{"compound": "chalcopyrite CuAlSe₂", "space_group": "I-42d, #122", "system": "-0.5% [001] uniaxial strain", "experiment": "unstrained CuAlSe2 (I-42d): a = 5.606, c = 10.9 Å (powder); unstrained CuAlSe2 (chalcopyrite, I-42d): density 4.7 g/cm³", "method": "DFT-HSE06", "cell length a [Å]": 5.642, "cell length c [Å]": 10.98, "ρ [g/cm^3]": 4.723, "mean distance to the closest neighbouring atom [Å]": 2.410, "minimum first-shell coordination distance d_min of Cu [Å]": 2.445, "distance from copper to the furthest atom in its first coordination sphere [Å]": 2.445}